When SnZrS2Te2 (space group Cm) is calculated with HSE06+D3(BJ), the bulk modulus K is 35 GPa. We ran HSE06 on ordered In₀.₅Ga₀.₅P₀.₅Sb₀.₅ (space group Pmm2, no. 25) (uniaxially strained by +3% along [100]) and found that its calculated E_gap is 0.6 eV. We ran SevenNet-0 (machine-learned potential) on CsRbSe (space group F-43m) (remark: without LO-TO splitting) and found that its highest phonon wavenumber at q = 0 (without LO–TO splitting) is 76 cm^-1. When 2H-WSe₂ (space group P6₃/mmc, no. 194) is calculated with r2SCAN+D3(BJ), the a-axis lattice constant is 3.297 Å, the cell length c is 13.08 Å, the density is 9.219 g/cm3, the mean nearest-neighbour distance is 2.528 Å and the mean Se–neighbor distance (3 nearest neighbors) is 2.528 Å. When it is measured, a = 3.282, c = 12.96 Å (2H hexagonal, quoted from earlier work) and the density is 9.2 g/cm³ (hexagonal, 298 K). When ScIr2In (space group P4/mmm) is calculated with TPSS, the density of states within about 0.2 eV of the Fermi energy is 0.196 states/eV per atom and the average electron speed at the Fermi level is 5.512 10⁵ m/s. When ordered Rb₀.₅K₁.₅NaAs (space group P3m1, no. 156) (uniaxially strained by -2% along [112̄0]) is calculated with LDA (remark: doubtful: the gap is so narrow that the bands may be crossed or inverted), the calculated minimum direct energy gap is 0.035 eV. When LiAgO (space group F-43m) is calculated with HISS, the calculated minimum direct energy gap is 0.894 eV and the directionally averaged hole effective mass (harmonic mean) is 0.698 m0. We ran PBEsol on Ca₃Sr₃GeS₈ (space group R3̄m, no. 166) and found that its Debye temperature from elastic wave velocities is 361.6 K. We ran PBEsol on Al₂CaTe₄ (space group P4/nbm, no. 125) and found that its mean atomic volume is 30 Å³/atom. We ran LDA on ordered Ga₀.₆Al₀.₄P₀.₄Sb₀.₆ (space group R3m, no. 160) and found that its formation energy is -0.2 eV per atom. When Mo6RuAlC4 (space group P-6m2) is calculated with PET-MAD-S 1.6 (machine-learned potential) (remark: without LO-TO splitting), the highest phonon wavenumber at q = 0 (without LO–TO splitting) is 619 cm^-1. We ran PBEsol on Ag₅Sr (space group F4̄3m, no. 216) (at 0.5 GPa) and found that its mean atomic volume is 20 Å³/atom. In the lab, Ag5Sr (P6/mmm) at ambient pressure shows a volume of 21.47 Å³/atom (diffraction). When AcCsTeSe (space group R3m, no. 160) is calculated with r²SCAN, the a-axis lattice constant is 4.737 Å, the cell length c is 26.43 Å, the density is 5.495 g/cm3, the mean nearest-neighbour distance is 3.352 Å, the minimum first-shell distance around Te is 3.347 Å and the maximum first-shell bond length around tellurium is 3.347 Å. We ran MACE-MPA-0 (machine-learned potential) on AuK₂Br₄ (space group P4/mmm, no. 123) and found that its shear modulus (VRH average) is 5.15 GPa, its Young's modulus E in the Hill approximation is 13.21 GPa, its elastic constant C11 is 22.47 GPa, its elastic constant C12 is 2.85 GPa, its elastic constant C13 is 5.69 GPa and its elastic constant C33 is 17.96 GPa. When WN₂ (space group Fd3̄m, no. 227) ((001) in-plane biaxial strain of +1.2%) is calculated with LDA, the calculated minimum direct energy gap is 0.672 eV. We ran SG4 on Mg₂SrSe₃ (space group Immm, no. 71) and found that its bulk modulus K is 56 GPa. We ran r²SCAN on ZrTe₂ (space group C2/m, no. 12) and found that its calculated E_gap is 0.0 eV. When Hf3ZrGe4Sb4 (space group I4mm) is calculated with HSE06, the calculated E_gap is 0.0 eV. When Y₃ZnC (space group Pm3̄m, no. 221) is calculated with r2SCAN+SOC, the calculated E_gap is 0.0 eV. We ran PBEsol on CuPt₂La (space group Cmmm, no. 65) and found that its mean atomic volume is 18 Å³/atom. We ran LDA on Cs₂SiCl₄Br₂ (space group I4/mmm, no. 139) and found that its bulk modulus K is 19 GPa. When ZnMgK₂STe₂ (space group Cm, no. 8) is calculated with r²SCAN, the a-axis lattice constant is 13.95 Å, the b is 4.404 Å, the cell length c is 8.217 Å, the density is 3.502 g/cm3, the mean nearest-neighbour distance is 2.677 Å and the conventional unit cell angle β is 121.2 degrees. When AgPt₄ (space group C2/m, no. 12) is calculated with OFR2, the mean atomic volume is 15 Å³/atom. When InPS₃ (space group Immm, no. 71) is calculated with r²SCAN, the formation energy is -0.3 eV per atom.